Benchmark for corundum-type In2O3 (R-3c)

Lattice constant c: calculated: DFT (PBE) 14.76 Å; hybrid DFT (HSE06) 14.56 Å; DFT (PBEsol) 14.54 Å; DFT-LDA 14.37 Å; DFT (r2SCAN) 14.59 Å | experiment: 14.493 Å (powder XRD); 14.51 Å (diffraction)
Highest zone-center phonon (calculated without LO-TO splitting): calculated: PW91 569.1 cm⁻¹; PET-OMAD-S (machine-learned potential) 584.4 cm⁻¹; DFT (r2SCAN) 610.8 cm⁻¹; r²SCANh 626 cm⁻¹; r²SCAN+D3(BJ) 618.3 cm⁻¹; DFT (PBEsol) 588.8 cm⁻¹; SevenNet-0 (machine-learned potential) 547.5 cm⁻¹; PBEsol+D3(BJ) 587.1 cm⁻¹; PET-MAD-S 1.6 (machine-learned potential) 610.9 cm⁻¹; DFT (PBE) 566.2 cm⁻¹; PBE0 623 cm⁻¹; DFT-LDA 605.4 cm⁻¹ | experiment: 590.3 cm⁻¹ (powder, room-temperature Raman scattering); 590 cm⁻¹ (the highest Raman-active mode, of Eg symmetry, at room temperature, by Raman scattering, on a powder)
Bulk modulus: calculated: SevenNet-l3i5 (machine-learned potential) 150.6 GPa; the RPA on the bulk modulus (on r²SCAN's orbitals) 177 GPa; DFT (PBE) 150.2 GPa; MACE-MPA-0 (machine-learned potential) 151.8 GPa; DFT-LDA 174.8 GPa; PET-MAD-S 1.6 (machine-learned potential) 171.6 GPa; r²SCAN+rVV10 181 GPa; RPBE 132.4 GPa; DFT (r2SCAN) 176 GPa; r²SCAN+U 176 GPa; PBEsol+D3(BJ) 160 GPa | experiment: 176 GPa (powder, room-temperature X-ray diffraction in a diamond anvil cell)
Band gap: calculated: PBE+D2 0.95 eV; GW (G₀W₀@PBEsol) 2.32 eV; DFT (PBEsol) 1.09 eV; rSCAN 1.76 eV; PBE0 3.47 eV; WC 0.90 eV; GW (G₀W₀@PBE) 2.22 eV; DD-RSH-CAM with spin-orbit coupling 3.70 eV; PBE+rVV10L 0.91 eV; DFT (r2SCAN) 1.79 eV; hybrid DFT (HSE06) 2.74 eV; DFT (PBE) 1.13 eV; GW (G₀W₀@r²SCAN) 2.99 eV; mBJ 3.14 eV | experiment: 3.7 eV (optical gap, corundum (α))
Formation energy: calculated: PBE0 -1.632 eV/atom; WC -1.637 eV/atom; MACE-MPA-0+D3(BJ) (machine-learned potential) -1.804 eV/atom; PBEsol+D3 -1.693 eV/atom; PBE+D3 -1.576 eV/atom; r²SCANh -1.832 eV/atom; SevenNet-0 (machine-learned potential) -1.597 eV/atom; DFT (PBE) -1.537 eV/atom; PBEsol+D3(BJ) -1.785 eV/atom; r²SCAN+rVV10 -1.893 eV/atom; DFT-LDA -1.914 eV/atom; hybrid DFT (HSE06) -1.607 eV/atom; DFT (PBEsol) -1.661 eV/atom; DFT (r2SCAN) -1.83 eV/atom | experiment: -925.92 kJ/mol, or -1.9193 eV/atom (formation enthalpy, α, 298 K)
Volume: calculated: PW91 13.11 Å³/atom; PBE0 12.67 Å³/atom; LAK 13.15 Å³/atom; r²SCANh 12.62 Å³/atom; PET-OMAD-S (machine-learned potential) 12.78 Å³/atom; DFT (r2SCAN) 12.75 Å³/atom; SevenNet-l3i5+D3(BJ) (machine-learned potential) 13.04 Å³/atom; optB88-vdW 13.12 Å³/atom; PET-MAD-S 1.6+D3(BJ) (machine-learned potential) 12.64 Å³/atom; DFT (PBE) 13.25 Å³/atom; DFT (PBEsol) 12.77 Å³/atom; DFT-LDA 12.56 Å³/atom; hybrid DFT (HSE06) 12.68 Å³/atom; SevenNet-0 (machine-learned potential) 13.29 Å³/atom | experiment: 12.61 Å³/atom (diffraction)
Lattice constant a: calculated: hybrid DFT (HSE06) 5.492 Å; DFT (r2SCAN) 5.518 Å; DFT (PBE) 5.575 Å; DFT-LDA 5.462 Å; DFT (PBEsol) 5.518 Å | experiment: 5.487 Å (α, corundum); 5.49 Å (corundum type); 5.483 Å (powder XRD)
Density: calculated: r²SCAN+U 7.23 g/cm³; PBE0 7.28 g/cm³; DFT (PBEsol) 7.213 g/cm³; DFT-LDA 7.45 g/cm³; DFT (r2SCAN) 7.23 g/cm³; hybrid DFT (HSE06) 7.27 g/cm³; DFT (PBE) 6.96 g/cm³; r²SCAN+rVV10 7.29 g/cm³; r²SCANh 7.31 g/cm³ | experiment: 7.31 g/cm³ (rhombohedral, calculated from the unit cell); 7.311 g/cm³ (hexagonal); 7.3115 g/cm³ (α, corundum)